We ran DFT (r2SCAN) on hexagonal CoCu (P-6m2, hexagonal) (-1.6% biaxial strain in the (11-20) plane) and found that its N(E) within ~0.2 eV of EF is 0.597 states/eV per atom, its average electron speed at the Fermi level is 4.838 10⁵ m/s, its spin polarization near the Fermi level is -54.21 % and its largest local magnetic moment (spin contribution) is 1.924 μ_B.

When hexagonal WTiS2Se2 (P-6m2, hexagonal) is calculated with DFT (LDA), the N(E) within ~0.2 eV of EF is 0.236 states/eV per atom.

When D022 Pd3Ta (I4/mmm, tetragonal) is calculated with DFT (PBE), the N(E) within ~0.2 eV of EF is 0.355 states/eV per atom and the average electron speed at the Fermi level is 5.358 10⁵ m/s.

We ran DFT (PBE) on a sheet of tantalum diselenide (TaSe2) (on the lattice of TaS2) and found that its N(E) within ~0.2 eV of EF is 0.639 states/eV per atom.

We ran DFT (LDA) on orthorhombic ordered Hf0.25Zr0.75N (Cmmm, orthorhombic) and found that its N(E) within ~0.2 eV of EF is 0.334 states/eV per atom.

We ran DFT (LDA) on AgGaSeTe (P3m1) (on the lattice of InGaSeTe) and found that its N(E) within ~0.2 eV of EF is 0.678 states/eV per atom.

When tetragonal Sr2ZrNbO6 (P4/mmm, tetragonal) (at 16 GPa) is calculated with DFT (PBE), the N(E) within ~0.2 eV of EF is 0.200 states/eV per atom.

When a sheet of HfVSe4 (-0.5% uniaxial strain along a shortest lattice vector) is calculated with DFT (PBEsol), the N(E) within ~0.2 eV of EF is 0.451 states/eV per atom, the spin polarization near the Fermi level is 70.70 %, the largest local magnetic moment (spin contribution) is 1.127 μ_B, the strain energy is 0.224 meV atom⁻¹ and the in-plane uniaxial stress (+ tensile, − compressive) is -0.341 N/m.

When TiGeSi (F222) is calculated with DFT (PBE), the N(E) within ~0.2 eV of EF is 0.364 states/eV per atom.

We ran DFT (PBEsol) on trigonal Ga2NSb (P3m1, trigonal) and found that its N(E) within ~0.2 eV of EF is 0.389 states/eV per atom and its average electron speed at the Fermi level is 6.170 10⁵ m/s.

We ran DFT (LDA) on alpha-zirconium (at 2 GPa) and found that its N(E) within ~0.2 eV of EF is 1.024 states/eV per atom.

When CaSi (F-43m) is calculated with TPSS, the N(E) within ~0.2 eV of EF is 3.220 states/eV per atom and the average electron speed at the Fermi level is 1.358 10⁵ m/s.

We ran LAK on orthorhombic TiW3N2 (Imm2, orthorhombic) and found that its N(E) within ~0.2 eV of EF is 0.326 states/eV per atom.

We ran DFT (LDA) on tetragonal CoNiSi4 (P4/mmm, tetragonal) (+0.5% biaxial strain in the (001) plane) and found that its N(E) within ~0.2 eV of EF is 0.204 states/eV per atom, its strain energy is 0.446 meV atom⁻¹ and its average in-plane stress (tensile positive) is 1.137 GPa.

We ran RPBE on orthorhombic AlCu3 (Pmm2, orthorhombic) (on the lattice of NiCu3) and found that its N(E) within ~0.2 eV of EF is 0.291 states/eV per atom.

When cubic Laves phase ScCo2 is calculated with WC, the N(E) within ~0.2 eV of EF is 1.320 states/eV per atom, the spin polarization near the Fermi level is -24.49 % and the largest local magnetic moment (spin contribution) is 0.614 μ_B.

We ran DFT (r2SCAN) on cubic Mn3Ga (Pm-3n, cubic) (+0.5% uniaxial strain along [111]) and found that its N(E) within ~0.2 eV of EF is 0.419 states/eV per atom, its spin polarization near the Fermi level is -11.52 % and its largest local magnetic moment (spin contribution) is 3.770 μ_B. Experiment gives unstrained Mn3Ga (I4/mmm) an ordered moment of 3 μB (powder, for Mn, neutron diffraction).

When rhombohedral BiRuO3 (R3c, rhombohedral) is calculated with DFT (r2SCAN), the N(E) within ~0.2 eV of EF is 0.566 states/eV per atom.

When rhombohedral SnSi4C3Ge2 (R3m, rhombohedral) (at 8 GPa) is calculated with PBE+SOC, the N(E) within ~0.2 eV of EF is 0.161 states/eV per atom.

We ran DFT (PBEsol) on tetragonal Cd2LaTaN4 (I-4m2, tetragonal) (on the lattice of Ca2LaTaN4) and found that its N(E) within ~0.2 eV of EF is 0.052 states/eV per atom.

We ran rSCAN on FeCoNi2 (R3m) and found that its N(E) within ~0.2 eV of EF is 0.913 states/eV per atom, its spin polarization near the Fermi level is -69.82 % and its largest local magnetic moment (spin contribution) is 3.057 μ_B.

We ran DFT (PBEsol) on hexagonal SrMg3 (P6_3/mmc, hexagonal) (+2.25% biaxial strain in the (0001) plane) and found that its N(E) within ~0.2 eV of EF is 0.689 states/eV per atom and its average in-plane stress (tensile positive) is 1.089 GPa.

We ran AM05 on Li (Im-3m) and found that its N(E) within ~0.2 eV of EF is 0.477 states/eV per atom, its average electron speed at the Fermi level is 8.408 10⁵ m/s, its Hill-averaged shear modulus GH is 4.15 GPa, its E_VRH is 11.17 GPa, its elastic tensor component C11 is 12.39 GPa and its elastic tensor component C12 is 12.03 GPa. Experimentally, it has a shear modulus of 4.2 GPa (β (bcc, A2)), a Young's modulus of 11.7 GPa (bcc), a C11 of 13.5 GPa (cubic, single crystal, 298 K, adiabatic) and a C12 of 11.4 GPa (300 K).

We ran TPSS on monoclinic SnWSe4 (P2/m, monoclinic) (at 4 GPa) and found that its N(E) within ~0.2 eV of EF is 0.397 states/eV per atom.